Y6Rh5Pd (Cmmm) | DFT (PBEsol) | density of states within about 0.4 eV of the Fermi energy 0.497 states/eV per atom | polycrystalline shear modulus in the Voigt-Reuss-Hill approximation 35.21 GPa | E_Hill 96.04 GPa | VRH Poisson's ratio 0.364 | isotropic aggregate VP 4.491 km s⁻¹ | polycrystalline shear wave velocity 2.077 km s⁻¹
ordered Ta₀.₂₅Nb₀.₇₅Ni (I4mm) | DFT-LDA | density of states within about 0.4 eV of the Fermi energy 0.696 states/eV per atom
Ti₄O₅ (titanium oxide) (I4/m), silver-for-titanium substitution, 1 in 16 | AM05 | density of states within about 0.4 eV of the Fermi energy 0.383 states/eV per atom
Sr₂Au₃Al₄Sb (strontium gold aluminum antimonide) (P-4m2), zinc-for-gold substitution (4-fold site), 1 in 12 | vdW-DF3-opt2 | density of states within about 0.4 eV of the Fermi energy 0.420 states/eV per atom
Y₃SeS₂ (P-3m1), neutral vacancy on the selenium sublattice, 24-atom cell | LAK | density of states within about 0.4 eV of the Fermi energy 0.480 states/eV per atom
Cu3Au-type InNi₃ | DFT-LDA | density of states within about 0.4 eV of the Fermi energy 1.354 states/eV per atom
rock salt NpSb | DFT (PBEsol) | density of states within about 0.4 eV of the Fermi energy 3.515 states/eV per atom | near-EF spin polarization 94.87 % | largest single-site spin moment (m_max) 3.617 Bohr magnetons; vs measured: ordered moment 2.5 μB (for Np, by neutron diffraction, on a polycrystal)
intermetallic Sc₄RuRh₂Sn (R-3m), indium-for-tin substitution, 1 in 4 | DFT (PBEsol) | density of states within about 0.4 eV of the Fermi energy 0.508 states/eV per atom
intermetallic Pd₅CuSn₂ (Pbam) | r²SCAN+SOC | density of states within about 0.4 eV of the Fermi energy 0.356 states/eV per atom
intermetallic Mg₇Al (I4/mmm) | TPSS (remark: doubtful) | density of states within about 0.4 eV of the Fermi energy 0.447 states/eV per atom
intermetallic RhCo₆Pt (P4/mmm), copper-for-platinum substitution, 1 in 4 | BEEF-vdW | density of states within about 0.4 eV of the Fermi energy 1.188 states/eV per atom | near-EF spin polarization -56.01 % | total magnetic moment per cell 45.18 Bohr magnetons | largest single-site spin moment (m_max) 1.742 Bohr magnetons
WNb₆CN₆ (Cm), oxygen-for-nitrogen substitution (site 3 of 6), 1 in 12 | HISS | density of states within about 0.4 eV of the Fermi energy 0.068 states/eV per atom
PdErAsP (P4/nmm), germanium-for-arsenic substitution, 25% Ge | DFT (PBEsol) | density of states within about 0.4 eV of the Fermi energy 1.494 states/eV per atom | near-EF spin polarization -57.88 % | total magnetic moment per cell 9.914 Bohr magnetons | largest single-site spin moment (m_max) 2.579 Bohr magnetons
Pt₂S₂SeTe (Cm), neutral sulfur on the platinum site (next to 3 S, 1 Se and 2 Te), 36-atom cell | DFT-LDA | density of states within about 0.4 eV of the Fermi energy 0.257 states/eV per atom
KNa₂NiO₂ (potassium sodium nickel oxide) (I4/mmm) | optB88-vdW | density of states within about 0.4 eV of the Fermi energy 0.453 states/eV per atom | near-EF spin polarization -97.70 % | largest single-site spin moment (m_max) 0.714 Bohr magnetons
intermetallic SrMg₆Ga₂ (P4/mmm) | r2SCAN meta-GGA | density of states within about 0.4 eV of the Fermi energy 0.369 states/eV per atom
ordered Mo₀.₅W₀.₅Te₂ (Pmn2₁) | r²SCAN+D3(BJ) | density of states within about 0.4 eV of the Fermi energy 0.253 states/eV per atom | mixing energy relative to MoTe₂ and WTe₂ in the P21/m structure -0.173 meV/atom
intermetallic Pt₆NbAl₈ (Cm), middle pair | HSE03 | density of states within about 0.4 eV of the Fermi energy 0.230 states/eV per atom
HfZr4Se7Te3 (P3m1), Bi substituting for Zr (site 1 of 4), 25% Bi | r²SCAN+D3(BJ) | density of states within about 0.4 eV of the Fermi energy 0.239 states/eV per atom
intermetallic YCo₂In (Pmma), cadmium-for-indium substitution, 1 in 8 | vdW-DF2 | density of states within about 0.4 eV of the Fermi energy 1.212 states/eV per atom | near-EF spin polarization -47.81 % | total magnetic moment per cell 18.63 Bohr magnetons | largest single-site spin moment (m_max) 1.411 Bohr magnetons
HfZr2Se2Te4 (P1), I substituting for Te (site 1 of 4), 1 in 16 | rVV10 | density of states within about 0.4 eV of the Fermi energy 0.323 states/eV per atom
HfWN (hafnium tungsten nitride) (P3m1), neutral vacancy on the hafnium sublattice, 27-atom cell | rev-vdW-DF2 | density of states within about 0.4 eV of the Fermi energy 0.426 states/eV per atom
ZrV₂B₂ (zirconium vanadium boride) (I4/mmm), molybdenum-for-vanadium substitution, 1 in 10 | HSE06 hybrid DFT | density of states within about 0.4 eV of the Fermi energy 0.331 states/eV per atom
Ti₆O (titanium oxide) (C2/m) | HISS | density of states within about 0.4 eV of the Fermi energy 0.492 states/eV per atom